Computed values

Formula & Symmetry & Case & Method & Result & measured \\
\hline
GaZrS₃ & P3̄m1 & - & r²SCAN+rVV10 & net magnetic moment μ 0.00 μ_B/atom & - \\
TeO₃ & Fd3̄m & - & evGW0 & calculated E_gap 3.21 eV & TeO3 (R-3c): band gap = 3.1 eV (reanalysis of a published diffuse reflectance spectrum) \\
NaGaO2 & Pna21 & - & r²SCAN+rVV10 & volume 12.9 Å³/atom & volume = 13.12 Å³/atom (diffraction) \\
double perovskite Ba2YSbO6 & Fm-3m & - & r2SCAN meta-GGA & volume 15.0 Å³/atom & - \\
LaSbO₃ & P2₁/c & - & r2SCAN meta-GGA & calculated E_gap 2.45 eV & - \\
Na₂(BF₄)(BH₄) & P4̄2m & gap: G0W0 & the Bethe-Salpeter equation (on r²SCAN's bands) & lowest singlet exciton binding energy from the Bethe–Salpeter equation 1.639 eV; energy separation from S_1 to the first bright excitonic state 0.000 meV; E(first non-dark singlet) − E(S_1) 0.000 meV; total oscillator strength of the first bright excitonic transition 4.62 per nm³; f_osc (first bright exciton, optimal polarization) 6.9 per nm³; energy of the lowest singlet exciton relative to the lowest triplet 532.9 meV & - \\
Ba₃InN & C2/m & - & r2SCAN meta-GGA & majority-minus-minority spin polarisation of the current 0.0 %; ħω_p (minimum over directions) 0.74 eV; free-carrier plasma frequency along the direction where it is highest 2.07 eV; resistivity–MFP product 66.0 10⁻¹⁶ Ω m²; resistivity–mean free path product along the most favorable axis 33.1 10⁻¹⁶ Ω m²; resistivity–mean free path product along the least favorable axis 223.7 10⁻¹⁶ Ω m² & - \\
fluorite-type CuAl₂ & - & - & r²SCAN+rVV10 & net magnetic moment μ 0.00 μ_B/atom & - \\
La3PbO & Pm-3m & - & DFT (PBEsol) & net magnetic moment μ 0.00 μ_B/atom & - \\
La₃B₂N₄ & Immm & - & r²SCAN+rVV10 & volume 14.1 Å³/atom & - \\
Cs₁₁Lu₅W₁₂O₄₉ & R3m & - & r²SCAN, on the structure from r²SCAN, of the electrons alone, at long wavelengths & n (r²SCAN) 1.707; birefringence Δn (r2SCAN) 0.051 & - \\
Rb₂LiAlF₆ & Fm3̄m & - & HSE06 hybrid DFT & calculated smallest direct gap 9.95 eV & - \\
Th₂O₂NCl & Pmmn & - & r²SCAN+rVV10 & formation energy from the elements -3.34 eV per atom & - \\
LiH₂PO₄ & Cc & - & r2SCAN meta-GGA & highest piezoelectric coupling k² for thickness-longitudinal vibration 1.9 %; maximum longitudinal piezoelectric coefficient d_33 6.0 pC/N; maximum longitudinal piezoelectric constant e_33 0.21 C/m2; largest thin-film transverse piezoelectric coefficient e31,f 0.31 C/m2; largest g_33 over all crystal orientations 136.0 mV m/N; largest ratio of the squared effective piezoelectric coefficient e31,f to the absolute permittivity 2.2 GPa & - \\
Ba2CdTe3 & Pnma & - & r²SCAN+rVV10 & formation energy from the elements -1.59 eV per atom & - \\
ordered LiBa₀.₅Sr₀.₅Bi & P3̄m1 & - & HSE06 hybrid DFT & calculated smallest direct gap 1.18 eV & - \\
Ga4P4Se3S13 & P1 & - & r²SCAN+rVV10 & m_h* along the heaviest direction 10.47 m₀; splitting between the top two valence bands at the VBM 0.43 eV; smallest splitting between the lowest and next conduction bands near the conduction band minimum 0.23 eV; minimum energy spacing between the highest and second-highest valence bands near the band edge 0.22 eV; larger of the average electron and hole effective masses 1.80 m₀; heavier-to-lighter carrier mean effective mass ratio 1.73 & - \\
low-temperature monoclinic BaBiO3 & P21/c & - & r2SCAN meta-GGA & volume 16.6 Å³/atom & volume = 16.36 Å³/atom (diffraction) \\
Rb2KInF6 & Fm-3m & - & HSE06 hybrid DFT & ion-clamped dielectric constant 1.95; lowest zone-center optical phonon frequency -79 cm-1; top of the phonon spectrum at Γ with the LO–TO correction applied 515 cm-1 & - \\
Hf₃Co₃Sb₄ & I4̄3d & element: Sb & a learned potential, harmonic, on a structure that the potential relaxed and DFT didn't & MLIP-predicted lowest ω_opt(Γ) (< 0 if imaginary) -46 cm-1; maximum phonon frequency at Γ from a machine-learned interatomic potential (no NAC) 289 cm-1; lowest phonon frequency at cell-doubling wavevectors from a machine-learning potential (negative if imaginary) -28 cm-1; most negative phonon frequency (MLIP, 0 if no imaginary modes) -46 cm-1; MLIP maximum phonon frequency 289 cm-1 & - \\
NaBe2F5 & P321 & - & r²SCAN+rVV10 & volume 10.4 Å³/atom & - \\
Na₂CdO₂ & Pbcn & - & HSE06, on the structure from r²SCAN, of the electrons alone, at long wavelengths & HSE06 refractive index 1.841; Δn (HSE06) 0.178 & - \\
MgPdH & P4/mmm & - & r2SCAN meta-GGA & volume 11.8 Å³/atom & - \\
Sr₂NbO₄ & I4/mmm & - & r²SCAN+rVV10, for the best-conducting or the mean polarisation & energy of the lowest-lying plasmon mode for the most conducting or the mean polarization 1.73 eV & - \\